IrGa2 (Cmcm): calculated and measured properties

Volume: calculated: DFT (PBE) 15.78 Å³/atom; r²SCAN+rVV10 15.16 Å³/atom; r2SCAN meta-GGA 15.3 Å³/atom | lab: 15.32 Å³/atom (diffraction)